GGA-PBEsol gives Nb5Te4 (space group I4/m, no. 87) a surface energy γ of the lowest-energy face in its most stable termination of 0.29 J m-2.
r²SCAN gives clinopyroxene-type lithium metavanadate a theoretical band gap of 3.42 eV. Experimentally, it has a band gap of 3.1 eV (powder, 295 K, diffuse reflectance).
r²SCAN predicts that the (112) surface of Ca2In3Sn3 (space group Pmmm) has a γ_surf of 0.47 J m-2.
the study of doping limits (r2SCAN, against HSE06's band edges) gives Ta2BaK2O7 (space group I4/mmm, no. 139) a p-type doping limit above the VBM of 1.34 eV.